DFT results

When beryllium telluride [P4/nmm, tetragonal] is calculated with r2SCAN+D3(BJ), the average volume per atom is 23.7 Å³ per atom. When Cu₂MgCl₄ [P4̄2m, tetragonal] is calculated with DFT (LDA), the average volume per atom is 20.2 Å³ per atom. When Ba₂GaVO₆ [Fm3̄m, cubic] is calculated with DFT-r2SCAN, the average volume per atom is 12.3 Å³ per atom. When vacancy-ordered double perovskite rubidium hexachlorostannate [Fm3̄m, cubic] is calculated with r2SCAN+D3(BJ), the average volume per atom is 28.2 Å³ per atom. When Rb2SnCl6 (Fm-3m) is measured, the volume is 28.94 Å³/atom (diffraction).